DFT results

Compound  Symmetry  Case  Theory  Remark  Result  measured
GaZnPtCa  R3m  -  PET-OMAD-S (machine-learned potential)  -  c$_{44}$ 21.26 GPa; Poisson's ratio (Hill) 0.319; polycrystalline longitudinal sound velocity 3.616 km s⁻¹; polycrystalline transverse sound velocity 1.865 km s⁻¹; elastic-constant Debye temperature T$_D$ 228.4 K  -
L12 FeNi$_3$  -  -  SCAN  -  density of states N(E) averaged over approximately E$_F$ ± 0.2 eV 0.575 states/eV per atom; Fermi velocity averaged over the Fermi surface 3.982 10⁵ m/s; spin polarization near the Fermi level -54.91 %; highest spin moment of any atom 3.163 μ_B  ordered moment 3.1 μB (single crystal, for Fe, 300 K, atomically ordered, neutron scattering)
CoFeF$_2$Cl$_2$  Cmmm  -  DFT-PBEsol  -  volume per atom 14.8 Å³/atom  -
WSeTe  -  freestanding sheet  DFT-HSE06  -  computed minimum direct band gap 1.839 eV  -
InCl  Cmcm  -  DFT-PBEsol  -  volume per atom 27.6 Å³/atom  InCl (P213): volume 29.56 Å³/atom (diffraction)
Ga$_2$InYO$_6$  R3  +2% isotropic strain within the (10-10) plane  DFT-PBEsol  -  computed band gap E$_g$ 1.93 eV  -
Mo2FeB2  P4/mbm  +2% uniaxial strain along [100]  DFT-PBEsol  -  volume per atom 10.3 Å³/atom  unstrained Mo2FeB2 (P4/mbm): volume 10.60 Å³/atom (diffraction)
cesium thallium trichloride  Fm-3m  uniaxial strain ∥ [111]: -1%  DFT-PBE  doubtful  m$_e$* 0.32 m0  -
NiFeSr$_2$O$_6$  P4/mmm  -  MACE-MPA-0 (machine-learned potential)  -  volume per atom 12.0 Å³/atom  -
GaInN$_2$  Pmn2$_1$  -  DFT-PBEsol  -  m$_e$* 0.05 m0  -
ReMoTe$_4$  P-6m2  -  PBE+D3(BJ)  -  density of states N(E) averaged over approximately E$_F$ ± 0.2 eV 0.576 states/eV per atom; spin polarization near the Fermi level 22.08 %; highest spin moment of any atom 0.456 μ_B  -
CdZn2O3  I-4m2  on the lattice of MgZn2O3  DFT-PBEsol  -  average nearest-neighbour interatomic distance 1.944 Å; ⟨d⟩ from the Cd site to its 4 NNs 2.116 Å  -
MoNbN$_2$  Pmma  -  DFT-r2SCAN  -  computed band gap E$_g$ 0.00 eV  -
Sn2Ge2SSe2Te  Pm  -  SCAN  -  computed band gap E$_g$ 0.32 eV  -
NaK$_4$Cl$_5$  I4/m  under an applied pressure of 4 GPa  DFT-PBE  -  lattice parameter a 9.348 Å; c 5.951 Å; ρ$_{calc}$ 2.277 g cm⁻³; average nearest-neighbour interatomic distance 2.861 Å; d$_{min}$(Na–first shell) 2.779 Å; first-shell Na bond distance (max.) 2.976 Å  -
SnTi$_3$Y$_4$O$_{14}$  R-3m  applied [1-100]–[11-20] shear of +4.5%  PET-MAD-S 1.6 (machine-learned potential)  -  E$_{strained}$ − E$_{unstrained}$ 8.301 meV atom⁻¹; shear stress σ$_s$ 4.933 GPa  -
NiRu  R-3m  -  DFT-r2SCAN  -  density of states N(E) averaged over approximately E$_F$ ± 0.2 eV 1.193 states/eV per atom; Fermi velocity averaged over the Fermi surface 4.024 10⁵ m/s  -
cubic vanadium carbide  -  -  DFT-PBEsol  -  volume per atom 8.8 Å³/atom  volume 9.14 Å³/atom (diffraction)
Mo$_5$B$_2$Si T2 phase  -  under an applied pressure of 5 GPa  DFT-r2SCAN  -  density of states N(E) averaged over approximately E$_F$ ± 0.4 eV 0.577 states/eV per atom  -
TaFeS$_4$  P-6m2  +4.5% biaxial strain in (0001), no Poisson relaxation  rev-vdW-DF2  -  average nearest-neighbour interatomic distance 2.413 Å; d$_{min}$(Ta–first shell) 2.495 Å; first-shell Ta bond distance (max.) 2.495 Å  -
Ru$_4$LaAs$_{12}$  Im-3  in the unit cell of LaRu$_4$P$_{12}$  DFT-PBEsol  -  average nearest-neighbour interatomic distance 2.359 Å; ⟨d⟩ from the As site to its 4 NNs 2.355 Å  -
Ga$_2$In$_2$SeTe$_3$  Fmm2  +3% isotropic strain within the (100) plane  RPBE  -  computed band gap E$_g$ 0.74 eV  -
indium  Cmce  -  PET-OMat-S (machine-learned potential)  -  volume per atom 30.3 Å³/atom  In (I4/mmm): volume 26.02 Å³/atom (diffraction)
NiCdCl$_4$  C2/m  ε = +2.4% along [010], all other strain components zero  rVV10  -  lowest Γ-point phonon frequency excluding acoustic modes (imaginary reported as negative) 72.70 1/cm  -
Ga$_2$AgHf  P4/mmm  +1.5% isotropic strain within the (001) plane  SevenNet-0 (machine-learned potential)  -  E$_{strained}$ − E$_{unstrained}$ 2.230 meV atom⁻¹; avg. in-plane stress (+ = tension) 1.299 GPa  -
indium nitride  P-6m2  relaxed from the WC structure type  DFT-PBEsol  -  density of states N(E) averaged over approximately E$_F$ ± 0.2 eV 0.181 states/eV per atom; Fermi velocity averaged over the Fermi surface 4.010 10⁵ m/s  -
Sr2TiSnO6  Fm-3m  -  MACE-MPA-0 (machine-learned potential)  -  volume per atom 13.0 Å³/atom  -
bcc tantalum  -  under an applied pressure of 1.5 GPa  revPBE  -  density of states N(E) averaged over approximately E$_F$ ± 0.2 eV 1.356 states/eV per atom; Fermi velocity averaged over the Fermi surface 5.811 10⁵ m/s  -
Ti2AlC MAX phase  P63/mmc  at 6 GPa  LDA (VWN)  -  computed band gap E$_g$ 0.00 eV  Ti2AlC (MAX phase, P63/mmc) at ambient pressure: band gap 0 eV (a metal, no gap)
RuReV$_2$  Fm-3m  in the unit cell of Ta$_2$ReRu  DFT-PBEsol  doubtful  net spin moment 0.00 μB per atom  -
In2GaAlO6  #187  (0001) in-plane biaxial strain of +1%  GW (G₀W₀@PBE)  -  computed band gap E$_g$ 2.94 eV  -
bismuth telluride  -  freestanding sheet, isotropic in-plane strain of +1%  DFT-PBE  -  IP 5.48 eV  -